{"formula": "CaSO4", "sg": "I41/a", "xc": "r2SCAN meta-GGA", "theoretical band gap Eg [eV]": 6.84}
{"formula": "ThHgTe4", "sg": "P4/nbm", "xc": "r2SCAN+rVV10", "theoretical band gap Eg [eV]": 0.71}
{"formula": "WAg2Se4", "sg": "I-42m", "xc": "vdW-DF-cx", "theoretical band gap Eg [eV]": 0.90}
{"formula": "TlBiO8N2", "sg": "P2/c", "xc": "HSE06 hybrid DFT", "theoretical band gap Eg [eV]": 2.75}
{"formula": "PbReO4Cl", "sg": "Pmn21", "xc": "HSE06+D3", "theoretical band gap Eg [eV]": 4.69}
{"formula": "Mg3(BO3)2", "sg": "Pnnm", "xc": "GGA-PBEsol", "theoretical band gap Eg [eV]": 5.27}
{"formula": "GaSbO4", "sg": "I41md", "xc": "HSE06 hybrid DFT", "theoretical band gap Eg [eV]": 2.84}
{"formula": "VTi2GaO8", "sg": "Cmcm", "xc": "HSE06 hybrid DFT", "theoretical band gap Eg [eV]": 2.94}
{"formula": "Ba2YInSe5", "sg": "Cmc21", "xc": "HSE06 hybrid DFT", "theoretical band gap Eg [eV]": 2.04, "expt.": "band gap = 2.31 eV (powder, diffuse reflectance)"}
{"formula": "VLiF6", "sg": "R-3", "xc": "r2SCAN+rVV10", "theoretical band gap Eg [eV]": 3.61}
{"formula": "IrBa2", "sg": "P-3m1", "xc": "GGA-PBE", "theoretical band gap Eg [eV]": 0.00}
{"formula": "Al4Cs6O9", "sg": "R-3m", "xc": "HSE06 hybrid DFT", "theoretical band gap Eg [eV]": 4.21}